At the PBEsol level, a neutral vacancy on the silicon sublattice (V_Si) (next to 2 Ge, 3 Mo, 3 Si and 2 W) in W2MoGe2Si4 in Fmm2 (supercell size: 27 atoms) shows an electronic density of states near the Fermi level (within about 0.4 eV) of 0.359 states/eV per atom. According to r2SCAN, a (110) film of FeN (about 9 Å thick, with Ni for the outermost Fe) has an electronic density of states near the Fermi level (within about 0.2 eV) of 0.647 states/eV per atom. At the PBEsol level, the intermetallic Ga2Cu (110) surface in Fm-3m (4.1-Å-thick slab) shows a work function φ of 4.5 eV. At the PET-OMat-S+D3(BJ) (machine-learned potential) level, Ga3Al5Sb2As6 in Cm shows an average volume per atom of 24 A^3/atom. According to PET-OMat-S (machine-learned potential), the intermetallic NbCo3 (10-10) surface in P63/mmc (9.0-Å-thick slab) has a surface energy of 2.5 J m-2. According to PBE, Na2LiAg2F5 in Imm2 has a ΔEf of -2.0 eV/atom. According to r2SCAN, titanium monosilicide in Cmmm has an a of 3.636 Å, a unit cell dimension b of 4.179 Å, a c-axis length of 3.798 Å, a calculated density of 4.370 g/cm3, an avg. NN distance rNN of 2.629 Å and a shortest interatomic distance of 2.629 Å. Measurements on TiSi (FeB type, Pnma) find a density of 4.34 g/cm³. According to BLYP, the intermetallic RuRhAl2 (110) surface in P4/mmm (10.5-Å-thick slab) (remark: doubtful: it includes the strain energy of another functional's geometry) has a surface energy of 1.5 J m-2. At the MACE-MPA-0 (machine-learned potential) level, the (100) facet of PdNiGaAs (palladium nickel gallium arsenide) in Pmn21 (3.5-Å-thick slab) shows a surface energy of 0.8 J m-2. At the SevenNet-l3i5 (machine-learned potential) level, W2MoSi6 in C222 shows a lowest optical phonon frequency at Γ (imaginary shown as negative) of 92.20 cm⁻¹. According to PBEsol, Bi substituting for Sn (site 3 of 4) in SnGe in P3m1 (25% Bi) has an a of 4.394 Å, a c-axis length of 14.41 Å, an avg. dopant–NN distance (4 neighbors) of 2.823 Å and a volume change per atom of 5.042 %. According to PBEsol+U, chromium(III) vanadate-III has a maximum local spin moment of 2.865 μB. Experimentally, it has an ordered moment of 2.1 μB (powder, for Cr, 4.2 K, low-resolution neutron diffraction).